DFT results

Task: estimate the optB86b-vdW result for a sheet of SnGeBi$_{4}$Te$_{8}$ (-1% uniaxial strain in its plane, at right angles to a shortest lattice vector) (remark: doubtful: the k-points may have missed a band edge, or a crossing of bands).
Answer: E$_{vac}$ − E$_{VBM}$ 5.19 eV

Task: estimate the GGA-PBEsol result for Cs6CuAgO2 in P-6m2 (-1.5% biaxial strain in the (0001) plane, other dimensions held).
Answer: elastic strain energy 1.451 meV per atom and mean in-plane stress σ$_{∥}$ (positive = tensile) -0.350 GPa

Q: What does TPSS give for rhombohedral ordered Cd$_{0.5}$Zn$_{0.5}$Te in R-3m?
A: The N(E) within ~0.2 eV of E$_{F}$ is 0.442 states/eV per atom and the average electron speed at the Fermi level is 5.194 10⁵ m/s.

When ScAlO3 (perovskite, Pnma) is measured, the density is 4.28 g/cm³.
Q: What does GGA-PBEsol give for rhombohedral scandium aluminate (ScAlO$_{3}$) in R3c?
A: The cell length a is 5.070 Å, the lattice parameter c is 13.14 Å, the ρ is 4.085 g cm⁻³, the mean nearest-neighbour distance is 1.913 Å, the shortest bond length from Al to its first coordination sphere is 1.877 Å and the maximum first-shell bond length around aluminum is 1.966 Å.

Task: estimate the DFT-LDA result for monoclinic ordered WSe$_{1.5}$Te$_{0.5}$ in C2/m.
Answer: calculated band gap 0.79 eV

Q: What does GGA-PBEsol give for MoAg in Cmmm?
A: The N(E) within ~0.2 eV of E$_{F}$ is 0.691 states/eV per atom and the average electron speed at the Fermi level is 5.632 10⁵ m/s.

Task: estimate the HSE06@PBE result for tetragonal barium calcium tin oxide BaCaSn$_{2}$O$_{6}$ in P4/mmm.
Answer: calculated E$_{g}$ (direct) 3.730 eV

Task: estimate the GGA-PBEsol result for trigonal Zr-Al-Ga-Pb compound Zr$_{10}$AlGaPb$_{6}$ in P-31m.
Answer: formation energy per atom -0.46 eV/atom

Q: What does r2SCAN meta-GGA give for WGeSiO6 in P2?
A: The calculated band gap is 1.11 eV.

Task: estimate the DFT-LDA result for tetragonal tin magnesium sulfide SnMgS$_{2}$ in P4/mmm.
Answer: N(E) within ~0.2 eV of E$_{F}$ 0.059 states/eV per atom

Q: What does GGA-PBE give for cubic beryllium titanium iron carbide Be$_{2}$Ti$_{3}$FeC in Fd-3m?
A: The mean atomic volume is 11.7 Å^3/atom.

Task: estimate the GGA-PBEsol result for orthorhombic perovskite calcium ruthenium trioxide (+1.6% uniaxial strain along [100]).
Answer: magnetization M 0.23 μB/atom

Task: estimate the SevenNet-0 (machine-learned potential) result for tetragonal BaKI$_{2}$Br in P4/mmm (remark: without LO-TO splitting).
Answer: highest Γ-point phonon frequency 146 cm⁻¹

Task: estimate the r2SCAN meta-GGA result for monoclinic Mg$_{7}$HgS$_{6}$Se$_{2}$ in Cm (remark: doubtful: it includes the strain energy of another functional's geometry).
Answer: formation energy per atom -1.44 eV/atom

Task: estimate the MEAM (force field) result for 3C-aluminum nitride (-1% uniaxial strain along [001]).
Answer: elastic strain energy 0.339 meV per atom and stress along the uniaxial loading direction (positive for tension) -1.017 GPa

In the lab, MnSO4 (Cmcm) shows an ordered moment of 4.8 μB (for Mn, 4.2 K, neutron powder diffraction).
Task: estimate the GGA-PBEsol result for orthorhombic manganese(II) sulfate (MnSO$_{4}$) in Cmcm (spins alternating (001) planes).
Answer: largest atomic spin magnetic moment 4.494 μ_B and energy relative to the FM-initialized state -24.21 meV per Mn atom

Task: estimate the GGA-PBEsol result for rock-salt hafnium carbide in Fm-3m (-1% uniaxial strain along [001]).
Answer: lowest optical phonon frequency at Γ (imaginary shown as negative) 443.1 cm⁻¹

Q: What does GGA-PBE give for cubic Co$_{4}$Zr$_{4}$Sb$_{3}$As in P-43m?
A: The lowest optical phonon frequency at Γ (imaginary shown as negative) is 98.32 cm⁻¹ and the optical birefringence (extraordinary minus ordinary) is 0.000.

Q: What does r2SCAN meta-GGA give for a sheet of ordered MoS$_{1.5}$Se$_{0.5}$ (-0.75% uniaxial strain along a shortest lattice vector) (remark: doubtful)?
A: The electron affinity χ is 4.04 eV.

Task: estimate the WC result for half-Heusler BiCoZr.
Answer: mean atomic volume 19.4 Å^3/atom

Task: estimate the GGA-PBE result for hexagonal ordered Pt$_{2}$Ge$_{0.5}$Si$_{0.5}$ in P-6m2 (at 2.5 GPa).
Answer: N(E) within ~0.2 eV of E$_{F}$ 0.468 states/eV per atom

Task: estimate the rigid-ion Morse (force field) result for monoclinic SnGe$_{2}$O$_{6}$ in C2 (P1 order with 33% unlike pairs).
Answer: mean atomic volume 17.7 Å^3/atom

Q: What does GGA-PBEsol give for tetragonal yttrium indium aluminum nitride YInAl$_{2}$N$_{4}$ in P4/mmm?
A: The calculated E$_{g}$ (direct) is 0.940 eV.

Q: What does GGA-PBEsol give for tetragonal ZrSrB$_{4}$C$_{4}$ in P4/m?
A: The formation energy per atom is -0.30 eV/atom.

Q: What does GGA-PBEsol give for tetragonal Ru$_{2}$Sr$_{3}$O$_{5}$Br$_{2}$ in I4/mmm (-3% biaxial strain in the (001) plane)?
A: The cell length a is 3.844 Å, the lattice parameter c is 27.48 Å, the ρ is 5.765 g cm⁻³, the mean nearest-neighbour distance is 2.313 Å, the shortest bond length from Sr to its first coordination sphere is 2.563 Å and the maximum first-shell bond length around strontium is 2.965 Å.

Q: What does PET-MAD-S 1.6 (machine-learned potential) give for trigonal indium gallium aluminum phosphide InGaAlP$_{3}$ in P3m1?
A: The Voigt–Reuss–Hill shear modulus is 40.88 GPa, the Young's modulus (Voigt–Reuss–Hill average) is 103.7 GPa, the elastic stiffness coefficient c$_{11}$ is 131.9 GPa, the elastic stiffness coefficient c$_{12}$ is 52.12 GPa, the elastic stiffness coefficient c$_{13}$ is 34.57 GPa and the elastic stiffness coefficient c$_{33}$ is 165.1 GPa.

Task: estimate the DFT-LDA result for trigonal AlGaAsSb in P3m1.
Answer: formation energy per atom -0.24 eV/atom

Q: What does PBE+D3(BJ) give for rhombohedral BiSbSeTe$_{2}$ in R3m (+1.2% biaxial strain in the (0001) plane)?
A: The relative change in the (0001) interplanar spacing is -1.333 %.

Task: estimate the MEAM (force field) result for cubic iron (Fe) in Fm-3m (+3% biaxial strain in the (110) plane).
Answer: elastic strain energy 10.23 meV per atom and mean in-plane stress σ$_{∥}$ (positive = tensile) 4.584 GPa

Task: estimate the PET-OMat-S (machine-learned potential) result for trigonal Sb$_{2}$AlP$_{3}$ in P3m1.
Answer: mean atomic volume 29.4 Å^3/atom

Task: estimate the PET-OMat-S (machine-learned potential) result for monoclinic Ga$_{2}$Cu$_{2}$SSe$_{3}$ in C2.
Answer: K$_{0}$ 63 GPa

Q: What does optB88-vdW give for Y2TeSe in R-3m?
A: The formation energy per atom is -1.64 eV/atom.